Benchmark for tetragonal LiBO2

Lattice constant a. Calculations give 4.213 Å with DFT (PBE), 4.175 Å with DFT (r2SCAN) and 4.192 Å with DFT (PBEsol). Measurements give 4.196 Å (γ, X-ray diffraction).

Lattice constant c. Calculations give 6.531 Å with DFT (PBEsol), 6.536 Å with DFT (r2SCAN) and 6.611 Å with DFT (PBE). Experiment gives 6.511 Å (X-ray diffraction).